Zr3N4 (I41/amd) by DFT (LDA) → calculated maximum gap around the Fermi energy 0.492 eV, calculated HOMO-LUMO gap 0.492 eV; vs experiment: Zr3N4 (cubic Th3P4 type, I-43d): band gap 1.6 eV (direct; spectroscopy combined with theory, soft X-ray spectroscopy)
ZnHg2S2Se (P1, no. 1) by DFT (PBEsol) → average volume per atom 24.2 Å³/atom
Rh2O3(II)-type aluminium oxide, (100)-oriented surface, 14.2 Å slab by DFT (LDA) → IP 6.40 eV
lutetium pyrosilicate (C2/m, no. 12) by DFT (PBE) → unit-cell parameter a 6.817 Å, length of lattice vector b 8.944 Å, c-axis length 4.780 Å, mass density 6.039 g/cm³, average nearest-neighbor distance ⟨d_NN⟩ 1.749 Å, β angle of the conventional unit cell 102.2 deg; vs experiment: a = 6.762, b = 8.835, c = 4.711 Å (293 K, X-ray diffraction, on the paper's own axes), density 6.23 g/cm³ (thortveitite type, monoclinic)
2H-silicon carbide, (10-10)-oriented surface, slab thickness 10.7 Å, H-passivated by DFT (PBE) → EA 2.19 eV
AuAg (R-3m), (10-10) surface, 4.2 Å film by revPBE → average DOS within approximately ±0.2 eV of the Fermi level 0.308 states/eV per atom
YMoSe3 (P3m1, no. 156), two-dimensional crystal, 1L by PBE+D3(BJ) → average DOS within approximately ±0.2 eV of the Fermi level 0.458 states/eV per atom, spin polarization near E_F 7.18 %, maximum atom-resolved spin moment 0.982 μ_B
InGaSeTe (P3m1), sheet, 2 layers by DFT (LDA) (remark: doubtful) → EA 4.81 eV
Pb3SnO4 (P4mm, no. 99) by rev-vdW-DF2 → unit-cell parameter a 3.977 Å, c-axis length 10.04 Å
InGaS2 (R3m) by DFT (r2SCAN) (remark: doubtful: it includes the strain energy of another functional's geometry) → formation energy from the elements -0.70 eV/atom
TiSeTe (P-3m1), neutral Ti vacancy, under +1% of biaxial strain in the (0001) plane (on the ordered crystal's own axes), 24-atom cell by PBE+D3(BJ) → mean radial displacement of the defect's first coordination shell (positive outward) -0.083 Å, greatest distance moved by any host atom 0.191 Å
In3SbBi2 (Pmm2), neutral In interstitial, 24-atom cell by DFT (PBEsol) → greatest distance moved by any host atom 1.585 Å
GeSSe (P3m1, no. 156), two-dimensional crystal, number of layers: 2 by DFT (r2SCAN) → calculated lowest direct band-gap energy E_dir 0.764 eV
Fe2P-type Pd2Ge, (10-10)-oriented surface, 5.8 Å slab by DFT (PBEsol) → surface energy 1.57 J/m2
MoWO6 (P4mm, no. 99), P at the O position (next to 1 W), 16.7% P-doped, under +1.5% (001) epitaxial strain by DFT (r2SCAN) → total magnetization of the cell 1.08 μ_B, maximum atom-resolved spin moment 0.476 μ_B
Ga2PSb (R-3m, no. 166) by optB88-vdW → average DOS within approximately ±0.2 eV of the Fermi level 0.447 states/eV per atom, mean Fermi speed 9.015 10⁵ m/s